Simulation summary

1. antiperovskite Ca<sub>3</sub>OPb in #221: PBEsol mean atomic volume 22.2 A^3/atom; vs measured: volume 22.77 Å³/atom (diffraction)
2. Al<sub>2</sub>Cu in #139: PBEsol mean atomic volume 14.3 A^3/atom; vs measured: Al2Cu (I4/mcm): volume 14.96 Å³/atom (diffraction)
3. CsF<sub>6</sub>VZn in #74: PBE+U mean atomic volume 16.8 A^3/atom
4. HfTiCu2Ge2 in I4mm, +1.2% biaxial strain in the (110) plane: SevenNet-0 (machine-learned potential) mean atomic volume 16.0 A^3/atom
5. LiPSe2 in C2/m: r²SCAN mean atomic volume 21.7 A^3/atom
6. PbHgTe2 in R-3m: PBEsol mean atomic volume 30.1 A^3/atom
7. CaFH in #216: PBEsol mean atomic volume 13.1 A^3/atom
8. Ti in #229: PBE mean atomic volume 17.3 A^3/atom; vs measured: volume 17.68 Å³/atom (298 K, diffraction)
9. Cd<sub>3</sub>S<sub>5</sub>SeZn<sub>3</sub> in #156: PET-OMat-S (machine-learned potential) mean atomic volume 23.7 A^3/atom
10. CrI2 in P21, +3% biaxial strain in the (010) plane: PET-OMat-S+D3(BJ) (machine-learned potential) mean atomic volume 32.9 A^3/atom; vs measured: unstrained CrI2 (Cmc21): volume 33.43 Å³/atom (diffraction)
11. O<sub>2</sub>Ti in #152: Buckingham (force field) mean atomic volume 21.4 A^3/atom; vs measured: O2Ti (P42/mnm): volume 10.40 Å³/atom (diffraction)
12. CrF<sub>3</sub> in #167: PBEsol mean atomic volume 11.5 A^3/atom
13. L12 Pt<sub>3</sub>Sn: PBE mean atomic volume 16.7 A^3/atom; vs measured: volume 16.00 Å³/atom (diffraction)
14. Ca<sub>2</sub>HN in #164, -2% uniaxial strain along [0001]: PBEsol mean atomic volume 15.5 A^3/atom; vs measured: unstrained Ca2HN (Fd-3m): volume 16.28 Å³/atom (293 K, diffraction)
15. ordered Zr<sub>0.5</sub>Ti<sub>0.5</sub>Se<sub>2</sub> in #119: PET-OMat-S (machine-learned potential) mean atomic volume 25.5 A^3/atom; vs measured: Zr0.5Ti0.5Se2 (P2/m): volume 23.13 Å³/atom (diffraction)
16. ordered NbS<sub>1.25</sub>Se<sub>0.75</sub> in #156: rev-vdW-DF2 mean atomic volume 20.5 A^3/atom
17. AsGa in #194: LDA mean atomic volume 18.5 A^3/atom; vs measured: AsGa (F-43m): volume 22.59 Å³/atom (diffraction)
18. WMo3S6Se2 in P-6m2: PET-OMat-S+D3(BJ) (machine-learned potential) mean atomic volume 18.1 A^3/atom
19. Fe<sub>4</sub>Ni in #69, -1% biaxial strain in the (001) plane: EAM (force field) mean atomic volume 11.3 A^3/atom
20. hexagonal Gd2O3 in P-3m1: PBEsol mean atomic volume 13.9 A^3/atom; vs measured: Gd2O3 (Ia-3): volume 15.70 Å³/atom (diffraction)
21. ordered W<sub>0.75</sub>Mo<sub>0.25</sub>Te<sub>2</sub> in #6, at 4 GPa: PBE+D3(BJ) mean atomic volume 23.1 A^3/atom
22. Al<sub>2</sub>As<sub>7</sub>Ga<sub>2</sub>In<sub>3</sub> in #160, +0.5% biaxial strain in the (0001) plane: PET-OMat-S (machine-learned potential) mean atomic volume 26.4 A^3/atom
23. NiAs-type CrSe in P63/mmc: PBEsol (remark: not the ground state) mean atomic volume 17.1 A^3/atom; vs measured: volume 17.69 Å³/atom (diffraction)
24. TaCo3 in R-3m, at 10 GPa: PBEsol mean atomic volume 11.1 A^3/atom; vs measured: TaCo3 (R-3m) at ambient pressure: volume 12.21 Å³/atom (diffraction)
25. Ga<sub>3</sub>InP<sub>2</sub>Sb<sub>2</sub> in #160: LDA mean atomic volume 25.0 A^3/atom
26. rhombohedral BaO<sub>3</sub>Ti, -1.5% uniaxial strain along [0001]: PBEsol mean atomic volume 12.7 A^3/atom; vs measured: unstrained BaO3Ti (R3m): volume 12.84 Å³/atom (diffraction)
27. BCr<sub>3</sub>Ru<sub>3</sub> in #227: PBE mean atomic volume 12.4 A^3/atom
28. KLaO<sub>6</sub>Sn<sub>2</sub> in #123, at 10 GPa: PBEsol mean atomic volume 12.7 A^3/atom
29. ordered Ge<sub>1.5</sub>Si<sub>1.5</sub>N<sub>4</sub> in #6, -0.8% biaxial strain in the (001) plane: r²SCAN mean atomic volume 11.2 A^3/atom
30. N<sub>2</sub>VZr in #187: PET-OMat-S (machine-learned potential) mean atomic volume 10.3 A^3/atom
31. GeSi<sub>11</sub> in #25, +2% uniaxial strain along [010]: LDA mean atomic volume 20.2 A^3/atom
32. S<sub>8</sub>Sn<sub>3</sub>V in #166: PET-OMat-S (machine-learned potential) mean atomic volume 23.4 A^3/atom